First-principles data

* Ca2Ta2O7 (Fd-3m), +1.6% uniaxial strain along [111]: DFT (PBEsol) volume per atom 13.0 Å³ per atom [measured: unstrained Ca2Ta2O7 (Fd-3m): volume = 12.67 Å³/atom (diffraction)]
* rhombohedral Br₆KLaLi₂ (R3, No. 146): HSE06 hybrid DFT theoretical E_g 5.72 eV
* Ru2NiSn (P4/mmm): HSE06 hybrid DFT theoretical E_g 0.00 eV
* orthorhombic MoRh₈Ta (Cmmm, No. 65): DFT (PBEsol) density of states within about 0.2 eV of the Fermi energy 1.097 states/eV per atom